Crystal; Symmetry; Case; Method; Remark; Result; observed
MoRh₃Co₂; P-6m2; -; r2SCAN; -; "density 10.85 g/cm³; mean distance to the nearest neighbour 2.599 Å; lattice constant a 2.704 Å; lattice constant c 12.63 Å; mean distance from the Rh site to its 12 nearest neighbours 2.662 Å"; -
Ru₆SiSb; P4/mmm; -; PBEsol; -; volume 14 Å³/atom; -
ZrTa₂W₈; C2/m; -; EAM (force field); -; "shear modulus (Hill average) 121.0 GPa; Young's modulus (Hill average) 314.0 GPa; Poisson's ratio (Hill average) 0.297; longitudinal speed of sound in a polycrystal 4.891 km/s; transverse speed of sound in a polycrystal 2.628 km/s; elastic Debye temperature 342.7 K"; -
Pb₂TaNbO₇; Amm2; -; r2SCAN; -; formation energy -2.5 eV/atom; -
Ga₈TeSe₄S₃; P3m1; -0.8% biaxial strain in the (0001) plane; r²SCAN+D3(BJ); -; volume 24 Å³/atom; -
C4H6Te4; P21/c; -; HSE06+D3(BJ); -; density of states within about 0.4 eV of the Fermi level 0.092 states/eV per atom; -
LaVO₄; I4₁/a; -; PET-OMAD-S (machine-learned potential); -; volume 14 Å³/atom; LaVO4 (P21/c): volume = 13.90 Å³/atom (293 K, diffraction)
NiAlSn; I4mm; -; SevenNet-0 (machine-learned potential); -; "elastic constant C11 71.39 GPa; elastic constant C12 93.28 GPa; elastic constant C13 44.30 GPa; elastic constant C33 77.74 GPa; elastic constant C44 -36.54 GPa"; -
SbBS; R-3m; -; r²SCAN+rVV10; -; "density of states within about 0.2 eV of the Fermi level 0.132 states/eV per atom; shear modulus (Hill average) 30.14 GPa; Young's modulus (Hill average) 76.15 GPa; elastic constant C11 161.6 GPa; elastic constant C12 50.75 GPa; elastic constant C13 11.88 GPa"; -
Si₂C₃; C2/m; -1% uniaxial strain along [100]; PBEsol+D3(BJ); -; "hole mass (harmonic mean over directions) 0.417 m_e; energy relative to the unstrained cell 1.337 meV/atom; uniaxial stress, positive in tension -4.411 GPa"; -
BaPb₂Te₃; P-3m1; -; PET-MAD-S 1.6 (machine-learned potential); -; "shear modulus (Hill average) 20.26 GPa; Young's modulus (Hill average) 51.28 GPa; elastic constant C11 62.03 GPa; elastic constant C12 18.39 GPa; elastic constant C13 28.69 GPa; elastic constant C33 52.36 GPa"; -
CoAg₂Cu₂; I4/mmm; +1% biaxial strain in the (001) plane; r2SCAN; -; magnetic moment 0.4 μB/atom; -
Fe₂Co; P-3m1; +2.4% biaxial strain in the (0001) plane, other dimensions held; r2SCAN; -; "density of states within about 0.2 eV of the Fermi level 0.391 states/eV per atom; mean Fermi velocity 6.069 10⁵ m/s; spin polarisation near the Fermi level -34.19 %; largest spin moment on one atom 2.899 μB; orbital moment of the most magnetic element 0.057 μB; energy relative to the unstrained cell 18.87 meV/atom"; -
VI3; C2/m; -; PET-OMat-S (machine-learned potential); doubtful: it includes the strain energy of another functional's geometry; formation energy -0.6 eV/atom; VI3 (hexagonal, R-3): formation enthalpy = -280.33 kJ/mol (298 K)
Mg₂Pt₉Ru; P4/mmm; -; PBEsol+SOC; -; density of states within about 0.4 eV of the Fermi level 0.950 states/eV per atom; -
Ti₂W₇; P-3m1; +3.6% uniaxial strain along [1-100]; r2SCAN; -; mean transverse strain -1.218 %; -
Sr₃MgFe₂O₉; P-3m1; -3% biaxial strain in the (0001) plane; r2SCAN; -; electron effective mass 0.61 m_e; -
Nb₂WMoCo₈; P3m1; -; HSE06; doubtful: a missing or small moment may come from starting with too little spin, or none; volume 12 Å³/atom; -
ZrSc₅Ru₈In₂; P2/m; -; PBEsol; -; volume 16 Å³/atom; -
BaSrCd₂; R3m; on the lattice of BaSrZn2; r2SCAN; -; "density of states within about 0.2 eV of the Fermi level 1.031 states/eV per atom; mean Fermi velocity 2.910 10⁵ m/s; elastic constant C11 47.02 GPa; elastic constant C12 40.84 GPa; elastic constant C13 25.08 GPa; elastic constant C33 21.92 GPa"; -
wurtzite SiGe; P63mc; -; MACE-MPA-0 (machine-learned potential); without LO-TO splitting; highest zone-center phonon 320 cm-1; Si0.5Ge0.5 (diamond-type random alloy, Fd-3m): highest zone-centre phonon = 490 cm⁻¹ (film, 300 K, Raman scattering)
CoNi₄Ru₃; Cmm2; -; r2SCAN; -; "density of states within about 0.2 eV of the Fermi level 1.153 states/eV per atom; spin polarisation near the Fermi level -1.51 %; largest spin moment on one atom 1.849 μB"; -
4H-Ag; -; +2% uniaxial strain along [11-20], other dimensions held; HSE06; -; "density of states within about 0.2 eV of the Fermi level 0.242 states/eV per atom; mean Fermi velocity 15.66 10⁵ m/s"; -
cubic CaSiO₃ perovskite; Pm-3m; -0.75% biaxial strain in the (001) plane; PBEsol; -; electron effective mass 0.40 m_e; -
TaTi₂Mo₃; I4/mmm; -; HSE06; -; volume 16 Å³/atom; -
CrPt₄RhP; P4/mmm; -; r2SCAN; -; volume 15 Å³/atom; -
Y3Os2Au; P4/mmm; -; PET-OMat-S (machine-learned potential); -; lowest optical phonon at the zone centre (negative if imaginary) 54.33 cm⁻¹; -
Ni₃GeS₄; Pmm2; -; HISS; -; volume 16 Å³/atom; -
Li2HCl; R-3m; +3% biaxial strain in the (0001) plane, other dimensions held; WC; -; lowest optical phonon at the zone centre (negative if imaginary) 201.5 cm⁻¹; -
Mg₃ZnV₂O₈; R-3m; +2.4% uniaxial strain along [0001], other dimensions held; PBEsol; -; magnetic moment 0.1 μB/atom; -
TaMo₃Ir₂Co₂; Fmm2; -; HSE12s; -; calculated band gap 0.0 eV; -
Pd₆AuAl₂; Fmmm; -; PBEsol; -; volume 15 Å³/atom; -